With PET-OMat-S (machine-learned potential), we obtain for Mg3 Zr1 (P4/mmm, No. 123) an energy of formation of 0.0 eV/atom.

In the lab, MgTe (P63mc) shows a volume of 32.42 Å³/atom (diffraction). Calculations on MgTe (Fm-3m) with PET-MAD-S 1.6 (machine-learned potential) yield a volume of 26 Å³/atom.

With MACE-MPA-0+D3(BJ) (machine-learned potential), we obtain for H4 In3 O4 Tl1 (P1, No. 1) an energy of formation of -0.8 eV/atom.

Calculations on Bi2 F1 Lu1 O4 (C2/m, No. 12) with r2SCAN yield a hole mass (harmonic mean over directions) of 1.050 m_e.

In the lab, unstrained Hf1 O3 Sr1 (cubic perovskite, Pm-3m) shows a band gap of 6.1 eV. With TPSSh, we obtain for Hf1 O3 Sr1 (Cmcm, No. 63) (+2% (001) biaxial strain) a calculated band gap of 5.0 eV.

With PBEsol, we obtain for KNa2TlBrCl3 (Pm) (+3% biaxial strain in the (001) plane) an energy relative to the unstrained cell of 4.124 meV/atom and a mean in-plane stress, positive in tension of 0.781 GPa.

Calculations on Bi2 Rh2 S1 Se1 (P2₁, No. 4) with PET-OMat-S+D3(BJ) (machine-learned potential) yield an energy of formation of -0.4 eV/atom.

Calculations on As1 Ga4 P1 Sb2 (R3m, No. 160) (at 3 GPa) with r2SCAN+rVV10 yield a density of states within about 0.2 eV of the Fermi level of 0.017 states/eV per atom.

Calculations on Ga1 Si1 Ti1 (Cmcm, No. 63) (+2.4% equibiaxial strain in (001), other strain components zero) with HSE06 yield a calculated band gap of 0.0 eV.

Calculations on Ag1 Ge1 Rh2 (P4/mmm, No. 123) with HSE06 yield an energy of formation of -0.2 eV/atom.

With PET-OMAD-S (machine-learned potential), we obtain for Ba2 O1 Sb2 Zn2 (P6₃/mmc, No. 194) a lowest optical phonon at the zone centre (negative if imaginary) of 35.56 cm⁻¹, a mean lattice thermal conductivity at 300 K of 2.498 W/(m K), a lattice thermal conductivity across the c axis at 300 K of 2.575 W/(m K), a lattice thermal conductivity along the c axis at 300 K of 2.344 W/(m K) and a mean lattice thermal conductivity at 300 K with a single isotope of each element of 2.518 W/(m K).

With HSE06, we obtain for Bi2 K2 Mg1 Sr1 (P4̄m2, No. 115) an energy of formation of -0.7 eV/atom.